Simulation summary

hexagonal Ta6AlSiC4 (P-6m2) | GGA-PBE | volume: 13.2 Å³/atom
rhombohedral ordered Mg0.5Zn0.5O (R3m), ε_biax = +1% in the (0001) plane | WC | lowest optical phonon at the zone centre (negative if imaginary): 122.3 cm⁻¹
tetragonal Ta2O5 (I4/mmm), at p = 4 GPa | SevenNet-l3i5 (machine-learned potential) | volume: 18.8 Å³/atom; vs experiment: Ta2O5 (Pmmm) at ambient pressure: volume = 12.73 Å³/atom (diffraction)
tetragonal Hf8N5 (P-4m2), ε_[001] = +2.4%, uniaxial | PET-OMat-S (machine-learned potential) | energy relative to the unstrained cell: 6.091 meV/atom | uniaxial stress, positive in tension: 5.573 GPa
Mn6InSb (P-6m2), spins alternating (0001) planes | DFT-LDA | net moment: 0.02 μB/atom
monoclinic Nb3W3Co6Ag (Cm), strained +6.75% in shear between [010] and [001] | r²SCAN | density of states within about 0.4 eV of the Fermi level: 1.016 states/eV per atom | energy relative to the unstrained cell: 18.82 meV/atom | shear stress: 6.533 GPa
hexagonal YAgO2 (P63/mmc), ε_biax = +3.6% in the (0001) plane | GGA-PBE | strain normal to the (0001) plane: -2.079 %
hexagonal ZrN (P63/mmc), ε_[11-20] = +1.5%, uniaxial | CHGNet 0.3.0 (machine-learned potential) | volume: 12.3 Å³/atom; vs experiment: unstrained ZrN (Fm-3m): volume = 11.99 Å³/atom (diffraction)
CuBiO2 (P3m1), at 16 GPa | GGA-PBE (remark: doubtful) | mean electron mass: 0.53 m_e
tetragonal MnZn3 (P4/mmm), ε_biax = +1.6% in the (001) plane | GGA-PBE | density of states within about 0.4 eV of the Fermi level: 0.421 states/eV per atom | largest spin moment on one atom: 2.881 μB | energy relative to the unstrained cell: 2.218 meV/atom | mean in-plane stress, positive in tension: 1.732 GPa; vs experiment: unstrained MnZn3 (α): ordered moment = 2.5 μB (for Mn, neutron diffraction)
beta-NaS (P63/mmc), at p = 4 GPa | GGA-PBE | lattice constant a: 4.356 Å | lattice constant c: 9.746 Å | density: 2.283 g/cm³ | mean distance to the nearest neighbour: 2.478 Å | shortest distance from S to its first shell of neighbours: 2.158 Å | longest distance from S to its first shell of neighbours: 2.158 Å; vs experiment: NaS (β, Li2O2 type, P63/mmc) at ambient pressure: a = 4.494, c = 10.228 Å (X-ray diffraction), density = 2.05 g/cm³
CsCl-type LuAu, +3% biaxial (001) strain at constant perpendicular cell length | r²SCAN | calculated band gap: 0.00 eV; vs experiment: unstrained LuAu (CsCl type, Pm-3m): band gap = 0 eV (a metal, no gap)
SrAl2ZrO6 (I-42m) | GGA-PBEsol | hole mass (harmonic mean over directions): 0.981 m_e
cubic Fe3Sn (Fm-3m), AFM, alternating (110) planes | r²SCAN | net moment: 0.00 μB/atom; vs experiment: Fe3Sn (P63/mmc): net moment = 1.7 μB/atom (at 2 K, by SQUID magnetometry, on a single crystal)
ZrGeSi2O8 (Imm2) | GGA-PBE | energy of formation: -2.35 eV/atom
ordered TiTe1.5S0.5, 2D sheet, lattice fixed to that of Mo2Te3S | GGA-PBEsol (remark: doubtful) | work function: 4.78 eV
hexagonal SnC (P63mc), ε_biax = +1% in the (0001) plane | r²SCAN | strain normal to the (0001) plane: -0.340 %
Mg4As2O9 (P-3c1), -1.2% biaxial strain in the (0001) plane | GGA-PBE | strain normal to the (0001) plane: 0.536 %
chalcostibite-type CuSbSe2, ε_biax = +2.4% in the (010) plane | PBE+D3(BJ) | calculated smallest direct gap: 0.688 eV
orthorhombic NbMo (Cmmm), strained +5.4% in shear between [010] and [001] | GGA-PBE | mean distance to the nearest neighbour: 2.782 Å | shortest distance from Nb to its first shell of neighbours: 2.782 Å | longest distance from Nb to its first shell of neighbours: 2.812 Å
LaCuOSe (P4/nmm), +3% biaxial strain in the (001) plane, other dimensions held | revPBE | calculated band gap: 1.49 eV; vs experiment: unstrained LaCuOSe (P4/nmm): band gap = 2.82 eV
rhombohedral Zr2Fe2AsI (R3m), strained +2.4% in shear between [1-100] and [0001] | GGA-PBE | energy relative to the unstrained cell: 2.552 meV/atom | shear stress: 1.911 GPa
orthorhombic Ca2Ga2O5 (Ima2) | HSE06+D3(BJ)-ATM | calculated smallest direct gap: 3.747 eV
IrCoAl2 (P4/mmm) | MACE-MPA-0 (machine-learned potential) | volume: 12.7 Å³/atom